Computed values

PET-MAD-S 1.6 (machine-learned potential) run on Zn4SeTe3 (space group I-42m) finished: single-crystal elastic constant C44 = 33.76 GPa, isotropic Poisson ratio (VRH) = 0.284, polycrystalline longitudinal elastic wave velocity vl = 3.862 km/s, transverse wave speed cT in a polycrystalline solid = 2.119 km/s, Debye temperature from elastic wave velocities = 234.5 K
GGA-PBE run on AlGaSb2 (space group P3m1) finished: single-crystal elastic constant C44 = 22.38 GPa, isotropic Poisson ratio (VRH) = 0.250, empirically estimated Vickers hardness = 4.228 GPa, polycrystalline longitudinal elastic wave velocity vl = 4.243 km/s, transverse wave speed cT in a polycrystalline solid = 2.450 km/s, Debye temperature from elastic wave velocities = 259.8 K; vs experiment: Al0.5Ga0.5Sb (alloy, F-43m): Knoop hardness 335 kgf/mm², or 3.29 GPa (polycrystal)
MACE-MPA-0 (machine-learned potential) run on Ru2NbTa (space group P4/mmm) finished: single-crystal elastic constant C44 = 42.52 GPa, isotropic Poisson ratio (VRH) = 0.354, polycrystalline longitudinal elastic wave velocity vl = 4.873 km/s, transverse wave speed cT in a polycrystalline solid = 2.317 km/s, Debye temperature from elastic wave velocities = 306.5 K
MACE-MPA-0 (machine-learned potential) run on tantalum monocarbide (space group P6_3/mmc) finished: single-crystal elastic constant C44 = 110.8 GPa
GGA-PBE run on Ge2SSe (space group R-3m) finished: single-crystal elastic constant C44 = 62.53 GPa, isotropic Poisson ratio (VRH) = 0.195, polycrystalline longitudinal elastic wave velocity vl = 4.989 km/s, transverse wave speed cT in a polycrystalline solid = 3.071 km/s, Debye temperature from elastic wave velocities = 362.9 K
PET-OMAD-S (machine-learned potential) run on B3NPAs (space group P3m1) finished: single-crystal elastic constant C44 = 127.6 GPa
SevenNet-l3i5 (machine-learned potential) run on ZrAl2BaO6 (space group P4/mmm) finished: single-crystal elastic constant C44 = 120.0 GPa, isotropic Poisson ratio (VRH) = 0.261, polycrystalline longitudinal elastic wave velocity vl = 7.491 km/s, transverse wave speed cT in a polycrystalline solid = 4.258 km/s, Debye temperature from elastic wave velocities = 638.1 K
MACE-MPA-0 (machine-learned potential) run on Ga3P2Sb (space group P3m1) finished: single-crystal elastic constant C44 = 31.03 GPa, isotropic Poisson ratio (VRH) = 0.287, empirically estimated Vickers hardness = 4.848 GPa, polycrystalline longitudinal elastic wave velocity vl = 4.834 km/s, transverse wave speed cT in a polycrystalline solid = 2.641 km/s, Debye temperature from elastic wave velocities = 305.6 K
r²SCAN run on niobium arsenide (space group I4_1md) finished: single-crystal elastic constant C44 = 89.88 GPa, isotropic Poisson ratio (VRH) = 0.267, polycrystalline longitudinal elastic wave velocity vl = 6.135 km/s, transverse wave speed cT in a polycrystalline solid = 3.457 km/s, Debye temperature from elastic wave velocities = 440.3 K; vs experiment: Debye temperature 450 K (Weyl semimetal phase, single crystal, calorimetric, thermal relaxation calorimetry)
PET-MAD-S 1.6 (machine-learned potential) run on MoWTaP3 (space group P3m1) finished: single-crystal elastic constant C44 = 149.1 GPa
MACE-MPA-0 (machine-learned potential) run on SnLiSr (space group P6_3/mmc) finished: single-crystal elastic constant C44 = 15.42 GPa, isotropic Poisson ratio (VRH) = 0.180, polycrystalline longitudinal elastic wave velocity vl = 3.445 km/s, transverse wave speed cT in a polycrystalline solid = 2.151 km/s, Debye temperature from elastic wave velocities = 229.8 K
GGA-PBEsol run on NiTiSi (space group F-43m) finished: single-crystal elastic constant C44 = 109.5 GPa, isotropic Poisson ratio (VRH) = 0.255, polycrystalline longitudinal elastic wave velocity vl = 7.601 km/s, transverse wave speed cT in a polycrystalline solid = 4.357 km/s, Debye temperature from elastic wave velocities = 597.6 K
MACE-MPA-0 (machine-learned potential) run on Fe2RhPd (space group P4/mmm) (remark: not the ground state) finished: single-crystal elastic constant C44 = 95.64 GPa, isotropic Poisson ratio (VRH) = 0.320, polycrystalline longitudinal elastic wave velocity vl = 5.090 km/s, transverse wave speed cT in a polycrystalline solid = 2.618 km/s, Debye temperature from elastic wave velocities = 363.7 K
PET-OMat-S (machine-learned potential) run on LiRu3Si2 (space group P6/mmm) finished: single-crystal elastic constant C44 = 93.18 GPa
PET-OMat-S (machine-learned potential) run on Pt6FeMn (space group P4/mmm) finished: single-crystal elastic constant C44 = 102.4 GPa
SevenNet-0 (machine-learned potential) run on Sc3C2Br (space group P-3m1) finished: single-crystal elastic constant C44 = 25.57 GPa, isotropic Poisson ratio (VRH) = 0.294, polycrystalline longitudinal elastic wave velocity vl = 6.184 km/s, transverse wave speed cT in a polycrystalline solid = 3.339 km/s, Debye temperature from elastic wave velocities = 443.4 K